| Crystal | Symmetry | Theory | V/N [Å3/atom] | measured |
|---|---|---|---|---|
| SnO2 | P3221 | r2SCAN | 16.6 | SnO2 (P42/mnm): volume = 11.91 Å³/atom (diffraction) |